Simulation summary

We ran HSE06@PBE on the (100) surface of NaZnAs [P4/nmm] (10.3 Å film) and found that its ionization potential is 4.10 eV.
Experiment gives AlCu (η2, C2/m) a formation enthalpy of -39.9 kJ/mol. When AlCu intermetallic [#12] is calculated with DFT (r2SCAN), the formation energy is -0.13 eV per atom.
When SiC3 [#42] is calculated with PET-OMat-S (machine-learned potential), the volume is 8.5 Å³ per atom.
When the (10-10) surface of MoAl5 [P6322] (4.2 Å film) is calculated with PET-OMat-S (machine-learned potential), the surface energy is 1.83 J/m².
We ran DFT (LDA) on a two-dimensional structure of TiVS4 (titanium vanadium sulfide) [#10] (number of layers: 2) (remark: doubtful) and found that its work function is 5.85 eV.
When the (11-20) facet of TlIn intermetallic [#166] (8.7 Å thick) is calculated with DFT (r2SCAN) (remark: doubtful: it includes the strain energy of another functional's geometry), the surface energy is 0.34 J/m².
We ran DFT (PBE) on Pb4Te3S [#221] and found that its highest zone-centre vibration of the computed cell is 82.46 cm⁻¹.
When ZnSiPAs [R3m] is calculated with DFT (PBE), the lattice constant a is 3.898 Å, the lattice constant c is 19.38 Å, the density is 3.895 g/cm³, the mean distance to the nearest neighbour is 2.362 Å and the shortest distance between two atoms is 2.326 Å.
We ran DFT (PBEsol) on BeZn5 intermetallic [#155] and found that its density of states within about 0.4 eV of the Fermi level is 0.191 states/eV per atom, its Drude plasma energy (mean over directions) is 8.506 eV, its Drude plasma energy (in the basal plane) is 6.892 eV, its Drude plasma energy (along c) is 11.05 eV, its resistivity times mean free path, ρλ (mean over directions) is 10.04 10⁻¹⁶ Ω m² and its resistivity times mean free path, ρλ (in the basal plane) is 14.21 10⁻¹⁶ Ω m².
When HfIrSi2 (hafnium iridium silicide) [#31] is calculated with DFT (PBE), the lattice constant a is 4.039 Å, the lattice constant b is 5.773 Å, the lattice constant c is 5.281 Å, the density is 11.51 g/cm³, the mean distance to the nearest neighbour is 2.551 Å and the shortest distance between two atoms is 2.472 Å.
Measurements on PbS (Fm-3m) find a volume of 26.06 Å³/atom (250 K, diffraction). We ran DFT (LDA) on galena (PbS) [Fm-3m] and found that its volume is 24.8 Å³ per atom.
We ran EAM (force field) on Ti3Pb intermetallic [#194] and found that its volume is 22.1 Å³ per atom.
When ZnInGaTe4 (zinc indium gallium telluride) [#82] is calculated with DFT (PBE), the density is 5.426 g/cm³, the mean distance to the nearest neighbour is 2.707 Å, the lattice constant a is 6.108 Å, the lattice constant c is 12.47 Å, the mean distance from In to its 4 nearest neighbours is 2.846 Å and the mean distance from Ga to its 4 nearest neighbours is 2.679 Å.
When Al3InPAs3 [#25] is calculated with DFT (PBEsol), the formation energy is -0.41 eV per atom.
When a neutral N self-interstitial in rock-salt titanium nitride (32-atom host supercell) is calculated with LAK, the density of states within about 0.4 eV of the Fermi level is 0.377 states/eV per atom.
We ran MACE-MPA-0+D3(BJ) (machine-learned potential) on a neutral O vacancy (site 1 of 6) in Hf3ZrO8 [Amm2] (24-atom cell, from the pure elements) and found that its formation energy is 6.05 eV.